| crystal | symmetry | case | functional | result | lab value |
|---|---|---|---|---|---|
| Cr$_{5}$RbTe$_{4}$Se$_{4}$ | C2/m | - | r2SCAN fit to orders, mean field | T$_{C}$^MFA (total-energy mapping) 343 K | - |
| TiFe4P12 | Im-3 | - | r²SCAN | net magnetic moment μ 0.0 μ_B/atom | - |
| potassium aurate(III) | Cmcm | - | HSE06 | computed E$_{g}$^dir 3.73 eV | - |
| cobaltous sulfide | F-43m | - | HSE06 | formation energy per atom -0.9 eV per atom | CoS (P63/mmc): formation enthalpy -20.2 kcal/mol (298 K) |
| manganese(II) aluminate | I-4 | - | r²SCAN | computed E$_{g}$^dir 2.90 eV | - |
| SnCo$_{2}$Se$_{3}$S | Cm | - | r²SCAN | atomic volume 24 Å³ per atom | - |
| manganese niobium oxide MnNb$_{3}$O$_{6}$ | C2/m | - | r2SCAN+U | formation energy per atom -2.6 eV per atom | - |
| ordered ZnTe$_{0.75}$S$_{0.25}$ | P-43m | start: r²SCAN | G₀W₀@r2SCAN | lowest direct E$_{g}$^QP (G0W0 from r2SCAN) 2.35 eV; r2SCAN-based G0W0 direct–fundamental gap difference 0.00 eV | - |
| lanthanum manganese ruthenium oxide LaMnRuO$_{6}$ | P312 | - | r2SCAN+U | formation energy per atom -2.2 eV per atom | - |
| Fe-Ni-Rh compound Fe$_{6}$NiRh | I4/mmm | - | r²SCAN | atomic volume 12 Å³ per atom | - |
| rubidium magnesium chromium fluoride Rb$_{2}$MgCrF$_{6}$ | P4/mmm | transition: Néel | r2SCAN+U fit to orders | T_N^MF (total-energy mapping) 38 K; paramagnetic Curie temperature θ$_{p}$ by total-energy mapping of magnetic orders -36 K; magnon bandwidth from energy mapping 5 meV; magnon velocity v$_{m}$ by energy-mapping analysis 1.0 km s⁻¹ | - |
| La-Ni-Be compound LaNi$_{12}$Be | Fm-3c | - | r2SCAN+rVV10 | atomic volume 12 Å³ per atom | - |
| barium gold tin sulfide BaAu$_{2}$SnS$_{4}$ | C222$_{1}$ | - | HSEsol | net magnetic moment μ 0.0 μ_B/atom | - |
| manganese(IV) fluoride | I4$_{1}$md | - | r2SCANh | computed E$_{g}$^dir 3.50 eV; volumetric mass density 3.85 g cm⁻³ | - |
| NbHSe$_{2}$ | P6$_{3}$/mmc | - | vdW-DF-cx | energy of exfoliation 21.5 meV/Å² | - |
| rock-salt thorium nitride | Fm-3m | - | r2SCAN+rVV10 | atomic volume 17 Å³ per atom | volume 17.01 Å³/atom (diffraction) |